Simulation summary

- Ta4Cu in I4/m: HISS+SOC DOS near EF (about ±0.2 eV) 0.697 states/eV per atom
- Cu3SbTe4 in No. 121: optB88-vdW DOS near EF (about ±0.2 eV) 0.369 states/eV per atom
- rock-salt CdTe in Fm-3m, -1.5% biaxial strain in the (110) plane: MS-B86bl DOS near EF (about ±0.2 eV) 0.448 states/eV per atom, average band velocity magnitude at EF 5.675 10⁵ m/s, ΔE vs. the undeformed cell 3.339 meV atom⁻¹, avg. in-plane stress (+ = tension) -1.213 GPa
- Ba4O3 in R-3m, at 4 GPa: mBEEF DOS near EF (about ±0.2 eV) 0.331 states/eV per atom
- HfTa2Te6 in No. 12, under 3 GPa: vdW-DF2 DOS near EF (about ±0.2 eV) 0.551 states/eV per atom
- Y4Co2InGa3 in Cm, +1.5% uniaxial strain along [010]: DFT-r2SCAN DOS near EF (about ±0.2 eV) 0.837 states/eV per atom
- fluorite-type PtSn2 in No. 225, ε_biax = +1.5% in the (111) plane: DFT-HSE06 DOS near EF (about ±0.2 eV) 0.282 states/eV per atom, average band velocity magnitude at EF 10.34 10⁵ m/s, ΔE vs. the undeformed cell 4.765 meV atom⁻¹, avg. in-plane stress (+ = tension) 2.252 GPa
- BiLu2O2 in No. 139: HSEsol DOS near EF (about ±0.2 eV) 0.090 states/eV per atom
- AlPd3 in No. 139: DFT-r2SCAN DOS near EF (about ±0.2 eV) 0.426 states/eV per atom, average band velocity magnitude at EF 5.854 10⁵ m/s
- hexagonal Mn3Sn in No. 194: AM05 DOS near EF (about ±0.2 eV) 0.863 states/eV per atom, spin polarization P close to the Fermi level -23.58 %, maximum atom-resolved spin moment 3.252 Bohr magnetons; vs measured: ordered moment 3 μB (hexagonal, AB-stacked breathing kagome, for Mn, neutron diffraction)
- MnIrO4 in C2/m: DFT (LDA) DOS near EF (about ±0.2 eV) 0.541 states/eV per atom, spin polarization P close to the Fermi level 33.18 %, maximum atom-resolved spin moment 2.739 Bohr magnetons
- Pt3S2Se3Te in No. 8, ε_biax = -4.5% in the (010) plane: DFT-r2SCAN DOS near EF (about ±0.2 eV) 0.205 states/eV per atom
- AlCuNi in No. 74, under 1.5 GPa: rVV10 DOS near EF (about ±0.2 eV) 0.516 states/eV per atom
- As3La2PdRh4 in No. 115: DFT-PBEsol DOS near EF (about ±0.2 eV) 0.576 states/eV per atom
- iron diboride in No. 59: SG4 DOS near EF (about ±0.2 eV) 0.297 states/eV per atom
- CoRe3 in No. 194: rMS-RPBEl DOS near EF (about ±0.2 eV) 0.906 states/eV per atom
- Mo3Ti in No. 225, ε_biax = +1% in the (111) plane: DFT-PBEsol DOS near EF (about ±0.2 eV) 0.783 states/eV per atom, average band velocity magnitude at EF 5.728 10⁵ m/s, ΔE vs. the undeformed cell 2.409 meV atom⁻¹, avg. in-plane stress (+ = tension) 2.857 GPa
- ordered Ge1.5Si1.5C2 in No. 44, +2.25% [010]/[100] shear strain: DFT (LDA) DOS near EF (about ±0.2 eV) 0.130 states/eV per atom
- HgP4PbSi2 in No. 82: DFT-r2SCAN DOS near EF (about ±0.2 eV) 0.151 states/eV per atom
- CuK2LiO4Pb in No. 8: DFT-PBEsol DOS near EF (about ±0.2 eV) 0.356 states/eV per atom
- PtW3 in No. 223, constrained to the Cr3Pt lattice: MS0 DOS near EF (about ±0.2 eV) 0.620 states/eV per atom
- Cd2InSc3 in No. 123, under biaxial strain of +2.4% in the (100) plane, other dimensions fixed: BEEF-vdW DOS near EF (about ±0.2 eV) 1.078 states/eV per atom, ΔE vs. the undeformed cell 9.336 meV atom⁻¹, avg. in-plane stress (+ = tension) 2.848 GPa
- BiO2Sc in No. 166: DFT-HSE06 DOS near EF (about ±0.2 eV) 0.096 states/eV per atom
- Mo in Im-3m, -2.25% biaxial strain in the (111) plane, other dimensions held: DFT-r2SCAN DOS near EF (about ±0.2 eV) 0.558 states/eV per atom, average band velocity magnitude at EF 8.710 10⁵ m/s, ΔE vs. the undeformed cell 33.78 meV atom⁻¹, avg. in-plane stress (+ = tension) -15.70 GPa